## (110) CsCl-type TiFe surface, 12.4 Å thick film
WC results
remark: doubtful: it includes the strain energy of another functional's geometry
surface energy: 2.81 J/m2

## Ga4Se3S, cadmium replacing gallium (CdGa) (site 4 of 4) in a sheet, 1/16 substitution
HSE06 hybrid DFT results
calculated maximum gap around the Fermi energy: 1.803 eV
calculated E_gap (HOMO-LUMO): 0.839 eV
total magnetization of the cell: 1 μ_B
maximum atom-resolved spin moment: 0.168 μ_B

## HfTiSe4 [C2/m]
PBE+D3(BJ) results
average interlayer spacing: 5.971 Å

## K3AuSi3Ge [Pmn21]
DFT (PBEsol) results
average electron effective mass: 0.63 m₀

## spinel CdGa2O4 [Fd-3m]
SevenNet-l3i5 (machine-learned potential) results
mean atomic volume: 11.9 Å³ per atom

## strontium titanium oxide (SrTiO3) [P4/mbm], fluorine replacing oxygen (FO) (site 2 of 2), 1/18 substitution
SevenNet-l3i5 (machine-learned potential) results
ΔE_sub: -0.64 eV

## CoAl6 [I4/mmm]
EAM (force field) results
lowest zone-center optical phonon frequency (negative if imaginary): 72.41 1/cm

## (100) CoNiSi2 surface [P21], 13.2 Å thick film
DFT (PBE) results
remark: doubtful: it includes the strain energy of another functional's geometry
surface energy: 1.71 J/m2

## ScAg2 [I4/mmm]
PET-OMAD-S (machine-learned potential) results
mean atomic volume: 18.0 Å³ per atom

## CdI2-type MgI2 [P-3m1], sheet, 3 layers
r2SCAN+D3(BJ) results
remark: doubtful: the result may have an error that comes from the set-up or the analysis
average electron effective mass: 0.40 m₀

## (11-20) O3-lithium cobaltate surface, 5.6 Å thick film
LAK results
calculated electronic band gap: 0.61 eV

## Cs3Rb5O4 [Cm]
SevenNet-l3i5+D3(BJ) (machine-learned potential) results
Voigt–Reuss–Hill shear modulus: 3.78 GPa
polycrystalline Young's modulus (Hill): 10.23 GPa
frequency of the highest optical mode at Γ in the computed cell: 252.0 1/cm
isotropic Poisson ratio (VRH): 0.354
longitudinal sound speed in the polycrystalline material: 2.113 km/s
transverse sound velocity vt of the polycrystalline aggregate: 1.005 km/s

## orthorhombic PtSi [Pnma]
DFT (PBE) results
mean atomic volume: 15.3 Å³ per atom
expt.: volume 14.79 Å³/atom (diffraction)

## CuAlNCl [P3m1], (11-20) surface, 4.9 Å film
PBE+D3 results
ionisation energy: 4.90 eV

## ScBS3 [I-4m2], Ge substituting for B, 1 in 5
DFT-LDA results
remark: doubtful: it includes the strain energy of another functional's geometry
ΔE_sub: -0.74 eV

## TiMoN [I41md]
PET-OMat-S (machine-learned potential) results
stiffness matrix element C44: 70.90 GPa

## Ba2HfZrO6 [P4/mmm]
HSE06@PBE results
calculated maximum gap around the Fermi energy: 5.150 eV
calculated E_gap (HOMO-LUMO): 5.150 eV

## (101) KFe2As2 surface [I4/mmm], 3.6 Å thick film
DFT (PBE) results
density of states N(E) averaged over approximately EF ± 0.2 eV: 0.646 states/eV per atom
spin polarization near EF: -75.76 %
maximum atom-resolved spin moment: 2.146 μ_B

## SnSi3 [R-3m], neutral vacancy on the silicon sublattice (VSi) (next to 1 Si and 3 Sn), 32-atom supercell
r2SCAN meta-GGA results
average outward breathing displacement of the defect's nearest neighbours: -0.281 Å
displacement d_max of the most displaced host atom: 0.413 Å

## AlBP2 [P-4m2]
r2SCAN meta-GGA results
remark: doubtful
static dielectric constant ε0: 10.1

## (11-20) ScInO3 surface [R3c], 10.7 Å thick film
vdW-DF-cx results
calculated electronic band gap: 2.42 eV

## CdHgSeTe [P3m1], Cl substituting for Se, 11.1% Cl
DFT (PBEsol) results
unit-cell parameter a: 4.503 Å
c lattice constant: 7.269 Å
average nearest-neighbor distance at the 4-coordinate dopant site: 2.950 Å
change in cell volume per atom: 1.444 %

## NaBiTe2 [R-3m]
HSE06@PBE results
calculated minimum direct band gap: 1.805 eV

## (111) cubic dicalcium silicide surface, 12.4 Å thick film
r2SCAN meta-GGA results
average nearest-neighbor distance: 3.096 Å
film thickness (nucleus to nucleus): 10.29 Å
shortest interatomic contact: 3.087 Å